Calculated properties

[r2SCAN] SnPbSSe in R-3m, no. 166, (10-10) surface plane, 3.6 Å slab: E_vac − E_CBM = 3.77 eV
[HSE06] MoTe2 in P6_3mc, no. 186, two-dimensional crystal, 2-layer: E_vac − E_CBM = 3.74 eV [experiment: MoTe2 (P63/mmc): electron affinity = 4.14 eV (film, 5.6 nm, UPS valence edge combined with the Tauc gap)]
[r2SCAN] Zn2Cd2S3Se in R3m, no. 160, (11-20) surface plane, 4.0 Å slab: E_vac − E_CBM = 3.54 eV
[vdW-DF2] T-NbYO4, (101) surface plane, 9.3 Å slab: E_vac − E_CBM = 2.33 eV
[HSE06] GaBP2 in P3m1, no. 156, (11-20) surface plane, 7.0 Å slab: E_vac − E_CBM = 3.91 eV
[HSE06] baddeleyite TiO2, (010) surface plane, 4.9 Å slab: E_vac − E_CBM = 3.28 eV [experiment: TiO2 (phase not stated): electron affinity = 4.1 eV (from conduction band minimum versus vacuum)]
[HSE06] Ag2KRbTe2 in P-3m1, no. 164, (11-20) surface plane, 11.8 Å slab: E_vac − E_CBM = 2.77 eV
[r2SCAN] Al2Ga3InN6 in C2, no. 5, (100) surface plane, 14.4 Å slab: E_vac − E_CBM = 3.96 eV
[r2SCAN] GaLiK2As2 in Cmce, no. 64, (110) surface plane, 9.6 Å slab: E_vac − E_CBM = 2.03 eV
[HSE06] SrCuBi in P-6m2, (11-20) surface, 4.5 Å film: E_vac − E_CBM = 2.74 eV
[r²SCAN+D3(BJ)] ordered WSe1.5Te0.5 in Pm, no. 6, two-dimensional crystal, number of layers: 1 (remark: doubtful): E_vac − E_CBM = 5.11 eV
[HSE06] MgAg2SiSSe3 in Cm, (010) surface, 8.1 Å film: E_vac − E_CBM = 3.88 eV